Simulation summary

As measured, V2MoO8 (Cmm2) has a volume of 13.18 Å³/atom (diffraction).
Q: What does DFT-PBEsol give for V₂MoO₈ (space group C2/m)?
A: The volume is 12.4 Å³/atom.

As measured, C5H5Br2N (Pca21) at ambient pressure has a volume of 13.59 Å³/atom (293 K, diffraction).
Task: estimate the vdW-DF3-opt2 result for C₅H₅Br₂N (space group Pca2₁) (pressurized to 1.5 GPa).
Answer: volume 11.8 Å³/atom

Q: What does HSE06+D3(BJ) give for C₈H₉NOSe (space group P-1) (pressurized to 1.5 GPa)?
A: The volume is 9.1 Å³/atom.

As measured, C6H11F6N2P (P21/c) at ambient pressure has a volume of 9.88 Å³/atom (173 K, diffraction).
Task: estimate the r2SCAN+rVV10 result for C₆H₁₁F₆N₂P (space group P2₁/c) (pressurized to 2 GPa).
Answer: volume 8.2 Å³/atom

Experiment gives unstrained C10H4N2S2 (P-1) a volume of 12.78 Å³/atom (173 K, diffraction).
Task: estimate the r2SCAN+D3(BJ) result for C10H4N2S2 (space group P-1) (-1% biaxial strain in the (010) plane).
Answer: volume 12.2 Å³/atom

Task: estimate the PET-OMat-S (machine-learned potential) result for sodium hexafluoroiridate(IV) (Na₂IrF₆) (space group P-31m) (pressurized to 5 GPa).
Answer: volume 12.7 Å³/atom

Q: What does MACE-MPA-0 (machine-learned potential) give for In₂Al₄N₅Sb (space group P3m1)?
A: The volume is 15.2 Å³/atom.

Task: estimate the DFT-PBEsol result for chromium ditelluride (CrTe₂) (space group Pnnm) (+1% (001) biaxial strain) (remark: not the ground state).
Answer: volume 23.4 Å³/atom

Task: estimate the DFT-r2SCAN result for MgY₂Ni₄Si₃ (space group P-4m2) (+0.5% (110) biaxial strain).
Answer: volume 15.4 Å³/atom

Experiment gives MnO (Fm-3m) a volume of 10.98 Å³/atom (diffraction).
Task: estimate the SevenNet-l3i5 (machine-learned potential) result for manganese monoxide (MnO) (space group R3m) (remark: not the ground state).
Answer: volume 14.1 Å³/atom

Task: estimate the PET-MAD-S 1.6+D3(BJ) (machine-learned potential) result for AlIn₃Se₄ (space group P1) (P1 ordered phase, 50% dissimilar pairs).
Answer: volume 28.1 Å³/atom

Task: estimate the MS-PBEl result for RuZn (space group Pm-3m).
Answer: volume 13.5 Å³/atom